Calculated properties

1. vacancy-ordered double perovskite rubidium hexabromotitanate(IV): r²SCAN+D3(BJ) mean atomic volume 31 Å3/atom
2. Au3 B1 Ga2 [Pmm2]: HSE average DOS within approximately ±0.2 eV of the Fermi level 0.237 states/eV per atom
3. tellurium(IV) oxide [Fdd2], at 5 GPa: DFT-LDA theoretical lowest direct bandgap 3.818 eV; vs experiment: TeO2 (alpha-TeO2 (paratellurite), P41212) at ambient pressure: smallest direct gap 3.79 eV (powder, diffuse reflectance spectroscopy)
4. Ca1 Sn1 Zn1 [P63mc], at 0.5 GPa: r²SCAN mean atomic volume 23 Å3/atom; vs experiment: Ca1 Sn1 Zn1 (P63mc) at ambient pressure: volume 23.86 Å³/atom (diffraction)